Crystal & Symmetry & System & expt. & Theory & Remark & Result \\
\hline
YBi$_3$O$_4$Se$_2$ & Amm2 & (001) plane strained biaxially by +1%, remaining dimensions unchanged & - & r²SCAN+rVV10 & - & strain-induced change in total energy 2.764 meV per atom; mean biaxial stress (tension positive) 2.421 GPa \\
CuNiGe$_3$O$_8$ & Cm & under biaxial strain of -1.5% in the (100) plane & - & HISS & - & magnetic moment per atom 0.23 μB per atom \\
Cu$_3$AsS$_4$ & P-43m & - & - & optB86b-vdW & - & density of electronic states g(E) within roughly 0.2 eV on either side of the Fermi level 0.314 states/eV per atom \\
SnZnNa2STe3 & Cm, monoclinic & - & - & r2SCAN & - & lowest q = 0 optical phonon frequency ν$_{opt}$ (minus sign if imaginary) 39.49 cm⁻¹ \\
V2Co & I4/mcm & - & - & BEEF-vdW & without LO-TO splitting & highest Γ-point phonon frequency 379 cm⁻¹ \\
ScClI$_2$ & Cm & - & - & HSE06+D3(BJ) & - & calculated E$_{gap}$ 3.39 eV \\
SnCd$_3$SSe$_3$ & R3m & at 1.5 GPa & - & SevenNet-l3i5 (machine-learned potential) & without LO-TO splitting & highest Γ-point phonon frequency 210 cm⁻¹ \\
Na$_2$MgHfTe$_4$ & P2/m & - & - & PBEsol & - & volume 28.1 Å^3/atom \\
MgZn$_4$STe$_4$ & I-4 & - & - & MACE-MPA-0 (machine-learned potential) & - & volume 28.5 Å^3/atom \\
Al$_4$N$_3$P & Pm & (001) plane strained biaxially by +3%, remaining dimensions unchanged & - & HSE06 & - & calculated E$_{gap}$ 1.39 eV \\
Mg$_2$Zn$_4$SSe$_2$Te$_3$ & Pm & - & - & PBEsol & - & electron effective mass m* 0.13 mₑ \\
CaMn$_2$NAs & Cmcm & - & - & LDA & not the ground state & density of electronic states g(E) within roughly 0.4 eV on either side of the Fermi level 0.641 states/eV per atom; spin polarization ratio near the Fermi energy -24.52 %; largest local spin magnetic moment μ$_{spin}$ 1.372 Bohr magnetons \\
VPd$_2$Au & P4/mmm & - & - & rev-vdW-DF2 & - & bulk modulus 184 GPa \\
BaPbHf$_2$O$_6$ & Cm & - & - & PBEsol & - & average electronic part of the relative permittivity 4.853; directionally averaged long-wavelength refractive index 2.203 \\
Zn$_2$Cd$_3$SSe$_4$ & Imm2 & under biaxial strain of +1.5% in the (001) plane & - & HSE06 & - & cell parameter a 4.231 Å; cell parameter along the b axis 21.27 Å; lattice constant c 5.798 Å; ρ$_{calc}$ 5.193 g/cc; mean nearest-neighbour distance 2.508 Å; shortest Zn–neighbor distance in the first coordination shell 2.477 Å \\
In4GeSb2Te & I-42m & - & - & HSE06 & - & calculated minimum direct band gap 0.316 eV \\
CsLiZnTe$_2$ & I-4m2 & - & - & r2SCAN & - & ε(0) 10.1 \\
ZrTiSnS$_6$ & P3m1 & +2% strain applied along the [11-20] axis & - & HSE06+D3(BJ) & - & calculated E$_{gap}$ 1.03 eV \\
NiAu2CuSn2 & Immm & - & - & r2SCAN & without LO-TO splitting & highest Γ-point phonon frequency 187 cm⁻¹ \\
Ba$_2$Cu$_2$Cd$_2$S$_5$ & C2/m & - & band gap 2.21 eV (UV-vis diffuse reflectance) & AM05 & - & calculated E$_{gap}$ 1.05 eV \\
Zr$_3$S$_4$Te$_2$ & P3m1 & - & - & LDA & - & lowest q = 0 optical phonon frequency ν$_{opt}$ (minus sign if imaginary) 23.59 cm⁻¹ \\
NaCdIrH$_6$ & F-43m & at 7.5 GPa & - & LDA & - & calculated E$_{gap}$ 2.85 eV \\
TaInSe$_2$ & P-6m2 & - & - & PET-MAD-S 1.6 (machine-learned potential) & - & volume 24.0 Å^3/atom \\
Na$_3$Ca$_3$P$_2$Sb & P-62m & - & - & r²SCAN+D3(BJ) & - & calculated minimum direct band gap 1.148 eV \\
MgAg$_2$GeSe$_4$ & I-4 & +0.8% strain applied along the [100] axis & - & r2SCAN & - & strain-induced change in total energy 0.136 meV per atom; σ$_{uniaxial}$ (tensile > 0) 0.214 GPa \\
VRh & Pm-3m & - & VRh (P4/mmm): volume 13.58 Å³/atom (diffraction) & LDA & - & volume 13.2 Å^3/atom \\
Ta4C3Si & Pmm2 & - & - & optB88-vdW & - & density of electronic states g(E) within roughly 0.2 eV on either side of the Fermi level 0.318 states/eV per atom \\
CaSnS$_2$ & P4/mmm & - & - & OFR2 & - & volume 23.2 Å^3/atom \\
AuGeBi & P3m1 & - & - & LDA & - & density of electronic states g(E) within roughly 0.2 eV on either side of the Fermi level 0.455 states/eV per atom; avg. Fermi velocity v$_F$ 10.24 10⁵ m/s \\
Cd$_3$S$_2$Se & R3m & - & - & r2SCAN & without LO-TO splitting & highest Γ-point phonon frequency 292 cm⁻¹ \\
cubic perovskite BaFeO$_3$ & - & at 1.5 GPa & BaFeO3 (R3m) at ambient pressure: volume 13.08 Å³/atom (293 K, diffraction) & OFR2 & - & volume 11.7 Å^3/atom \\
Mo$_2$Co & I4/mcm & - & - & HSE06 & - & stiffness matrix element C33 462.6 GPa; stiffness matrix element C44 141.7 GPa; ν$_H$ 0.317; longitudinal sound velocity v$_l$ (polycrystalline) 6.696 km s⁻¹; isotropic aggregate V$_S$ 3.470 km s⁻¹; Debye temperature (elastic) 484.3 K \\